Calculated properties

We ran optB86b-vdW on TiTaSe [P4/nmm] and found that its magnetic moment is 0.00 μB/atom.

We ran r2SCAN on ZnCo16Si15 [Fm-3m] and found that its magnetic moment is 0.44 μB/atom.

When the (100) surface of Sc3CoC4 [Immm] is calculated with r2SCAN, the electron work function is 3.70 eV.

When FeCaPH [P4/nmm] is calculated with r2SCAN, the bulk modulus B is 60 GPa.

We ran r2SCAN+U+rVV10 on the elpasolite MoNaCs2Cl6(110) surface and found that its surface formation energy is 0.35 J/m2.

When hexagonal GaTe [P63/mmc] is calculated with HSE06, the theoretical bandgap is 0.73 eV. When GaTe (P63/mmc) is measured, the smallest direct gap is 1.45 eV (film, optical transmission).

When the Al16Ru7Sc6(211) surface [Fm-3m] is calculated with PBEsol, the surface formation energy is 1.96 J/m2.

When Lu2Ba3O6 [I4/mmm] is calculated with an optimally tuned hybrid (PBE-based), the tuned short-range exact-exchange admixture is 25.5 % and the mean-square spread of the Wannier orbital chosen for optimal tuning is 1.54 Å².